ZrIrGe (Pnma): theory against experiment

Debye temperature: calculated: PBEsol 374.2 K; SevenNet-0 (machine-learned potential) 229 K; r2SCAN 373 K; HSE06 388.2 K | lab: 374 K (polycrystal, calorimetric, T^3 term of low-temperature specific heat)
Band gap: calculated: mBEEF 0.00 eV; r²SCAN+rVV10 0.00 eV; HSE06 0.00 eV; PBE 0.00 eV; rev-vdW-DF2 0.00 eV; r2SCAN 0.00 eV; PBEsol 0.00 eV | lab: 0 eV (a metal, no gap)